DFT results

We ran r2SCAN+rVV10 on Ca4Sb2Te (space group I-42d) and found that its heat of formation is -1.44 eV/atom.
We ran r2SCANh on Lu12AuTa3O28 (space group No. 3) and found that its volume per atom is 12.6 A^3/atom.
We ran DFT-PBEsol on InSn3 (space group No. 115) and found that its heat of formation is 0.04 eV/atom.
When Ca5O(PO4)3 (space group No. 176) is calculated with DFT (r2SCAN), the modulus of elasticity in shear is 43 GPa and the Young modulus is 111 GPa.
When TaMnFeSi (space group No. 216) is calculated with DFT (r2SCAN), the volume per atom is 12.2 A^3/atom.
We ran a hybrid's calculation of manganese's light (HSE06 ΔSCF on r2SCAN+U's structure, scaled to measurement) on CaPbMgTeO6 (space group No. 4) and found that its Mn²⁺ emission energy is 1.98 eV.
When Ba4Sc2Ti2O11 (space group No. 123) is calculated with hybrid DFT (HSE06), the computed minimum direct band gap is 2.99 eV.
When sodium antimony disulfide (space group No. 166) is calculated with r2SCAN+rVV10, the heat of formation is -0.77 eV/atom.